Simulation summary

Al$_{3}$GeNa [P4/nmm, tetragonal] by r2SCAN+rVV10 → cell volume per atom 18.7 Å³ per atom
Cu$_{5}$InSe$_{8}$Si$_{2}$ [P1, triclinic] by r2SCANh → calculated band gap E$_{g}$ 0.65 eV
BaHgS$_{2}$ [Pa$\bar{3}$, cubic] by DD-r2SCANH with spin-orbit coupling → calculated band gap E$_{g}$ 4.34 eV
In$_{14}$MgO$_{24}$Tc [P1, triclinic] by r²SCAN → bulk modulus B 167 GPa
FeNiTe [R3m, rhombohedral] by r²SCAN → bulk modulus B 107 GPa
CsTe$_{4}$Y(111) slab [P4/nmm, tetragonal] by r2SCAN+rVV10 → surface formation energy 0.36 J/m^2
rhombohedral B$_{13}$C$_{2}$ by r²SCAN → bulk modulus B 229 GPa; vs experiment: bulk modulus = 222 GPa (trigonal boron carbide, ordered, single crystal, 293 K, single-crystal XRD in diamond anvil cell)
AsCaGe$_{16}$Mg$_{15}$N$_{31}$ [P1, triclinic] by r2SCANh → cell volume per atom 12.0 Å³ per atom